TiVN2 [R-3m], -0.75% biaxial strain in the (0001) plane by TM => mean density of states in a window of roughly ±0.2 eV centred on EF 0.573 states/eV per atom
AgPd₃Hf₂ [No. 99] by DFT (LDA) => mean density of states in a window of roughly ±0.2 eV centred on EF 0.366 states/eV per atom
AlNi₄Y₂Si₃ [No. 115], ε_biax = -1.6% in the (001) plane by DFT-PBEsol (remark: doubtful) => mean density of states in a window of roughly ±0.2 eV centred on EF 0.548 states/eV per atom
MAX-phase AlHf₂C by N12 => mean density of states in a window of roughly ±0.2 eV centred on EF 0.268 states/eV per atom, Voigt–Reuss–Hill shear modulus 110.7 GPa, modulus of elasticity (Hill average) 267.6 GPa, C11 322.6 GPa, C12 73.52 GPa, C13 81.05 GPa
In₂PdY₆ [No. 189] by LAK => mean density of states in a window of roughly ±0.2 eV centred on EF 1.341 states/eV per atom
GaPd₆Mg [No. 123] by MN12-SX => mean density of states in a window of roughly ±0.2 eV centred on EF 0.602 states/eV per atom
RuGaH6 [R-3] by DFT-PBEsol => mean density of states in a window of roughly ±0.2 eV centred on EF 0.513 states/eV per atom, spin polarization near the Fermi level -72.22 %, largest atomic spin magnetic moment 0.432 μ_B
Y₃O₂ [No. 166] by vdW-DF3-opt1 (remark: doubtful: the average over energy may be far from the value at the Fermi level itself, and can even change the other way) => mean density of states in a window of roughly ±0.2 eV centred on EF 0.844 states/eV per atom
NiAs-type titanium monoselenide [No. 194], at 3 GPa by hybrid DFT (HSE06) => mean density of states in a window of roughly ±0.2 eV centred on EF 0.337 states/eV per atom, mean Fermi speed 3.066 10⁵ m/s
MoTi₂Ge₆ [No. 21], ε_biax = -1% in the (001) plane by DFT (r2SCAN) => mean density of states in a window of roughly ±0.2 eV centred on EF 0.312 states/eV per atom, E_strained − E_unstrained 3.129 meV atom⁻¹, mean biaxial stress (tension positive) -3.378 GPa
SnRuLaSi [No. 11], lattice fixed to that of LaRuGeSi by DFT (LDA) => mean density of states in a window of roughly ±0.2 eV centred on EF 0.395 states/eV per atom
AuAcTeO₆ [No. 149] by mBEEF (remark: doubtful: a missing or small moment may come from starting with too little spin, or none) => mean density of states in a window of roughly ±0.2 eV centred on EF 0.865 states/eV per atom
Pd₂PtFe₂Mn [No. 12] by PBEsol+SOC => mean density of states in a window of roughly ±0.2 eV centred on EF 0.705 states/eV per atom, largest atomic spin magnetic moment 3.594 μ_B, maximum magnitude of the site-projected orbital moment 0.061 μ_B
CoZrHf₂ [No. 36], uniaxial ε_[100] = -2.4%, ε⊥ = 0 by hybrid DFT (HSE06) => mean density of states in a window of roughly ±0.2 eV centred on EF 0.730 states/eV per atom, E_strained − E_unstrained 7.485 meV atom⁻¹, applied uniaxial stress (σ > 0 for tension) -5.356 GPa
IrAg7 [Fm-3m], at 3 GPa by optB86b-vdW => mean density of states in a window of roughly ±0.2 eV centred on EF 0.401 states/eV per atom
SnHf₂O [No. 43], at 4 GPa by DFT (r2SCAN) => mean density of states in a window of roughly ±0.2 eV centred on EF 0.229 states/eV per atom
Ni₂Au₃Ba [No. 191] by DFT (LDA) => mean density of states in a window of roughly ±0.2 eV centred on EF 0.608 states/eV per atom
LaRhPdSbAs [P4/nmm], -1.5% biaxial strain in the (001) plane by OFR2 (remark: doubtful) => mean density of states in a window of roughly ±0.2 eV centred on EF 0.430 states/eV per atom
ZnMn₅ [No. 65] by DFT-PBEsol => mean density of states in a window of roughly ±0.2 eV centred on EF 0.936 states/eV per atom, spin polarization near the Fermi level 45.88 %, Voigt–Reuss–Hill shear modulus 88.14 GPa, modulus of elasticity (Hill average) 232.5 GPa, largest atomic spin magnetic moment 2.574 μ_B, ν_VRH 0.319
Y4P3Bi [Cmmm] by hybrid DFT (HSE06) => mean density of states in a window of roughly ±0.2 eV centred on EF 0.064 states/eV per atom
PtHfTe₄ [No. 12] by GAM => mean density of states in a window of roughly ±0.2 eV centred on EF 0.353 states/eV per atom
AlNb₆Ti [No. 38] by DFT-PBEsol => mean density of states in a window of roughly ±0.2 eV centred on EF 1.057 states/eV per atom
Al5Sn2 [C2/m] by DFT-PBEsol (remark: doubtful) => mean density of states in a window of roughly ±0.2 eV centred on EF 0.461 states/eV per atom
TiZrCN [R3m], -2.4% uniaxial strain along [1-100], other dimensions held by DFT-PBEsol => mean density of states in a window of roughly ±0.2 eV centred on EF 0.294 states/eV per atom, mean Fermi speed 6.747 10⁵ m/s, E_strained − E_unstrained 10.20 meV atom⁻¹, applied uniaxial stress (σ > 0 for tension) -12.64 GPa
WCo3 [P-6m2] by hybrid DFT (HSE06) (remark: doubtful: the run may have ended in a false, metastable or unconverged electronic or spin state) => mean density of states in a window of roughly ±0.2 eV centred on EF 0.603 states/eV per atom, spin polarization near the Fermi level -52.59 %
Ga₂AuAgLa [No. 129] by rVV10+U => mean density of states in a window of roughly ±0.2 eV centred on EF 0.640 states/eV per atom
Pd₂Pt₂Ba₂As₃ [No. 119] by hybrid DFT (HSE06) => mean density of states in a window of roughly ±0.2 eV centred on EF 0.292 states/eV per atom
Sn₂Os [No. 140], -1.5% [100] uniaxial strain by DFT (r2SCAN) => mean density of states in a window of roughly ±0.2 eV centred on EF 0.671 states/eV per atom, E_strained − E_unstrained 2.736 meV atom⁻¹, applied uniaxial stress (σ > 0 for tension) -3.221 GPa
BiSbTe₃ [No. 160] by DFT (r2SCAN) => mean density of states in a window of roughly ±0.2 eV centred on EF 0.071 states/eV per atom
NbAlCo2 [Amm2] by DFT-PBEsol => mean density of states in a window of roughly ±0.2 eV centred on EF 0.787 states/eV per atom, spin polarization near the Fermi level 1.35 %, largest atomic spin magnetic moment 0.162 μ_B; vs experiment: NbAlCo2 (Fm-3m): ordered moment 0.67 μB (for Co)
Mo₂N (dimolybdenum nitride) [No. 136], lattice fixed to that of V₂N by r2SCAN-L => mean density of states in a window of roughly ±0.2 eV centred on EF 0.568 states/eV per atom
Ni₂Ru₃Mo [No. 38] by hybrid DFT (HSE06) (remark: doubtful: the k-mesh, or the interpolation on it, may be too coarse) => mean density of states in a window of roughly ±0.2 eV centred on EF 0.702 states/eV per atom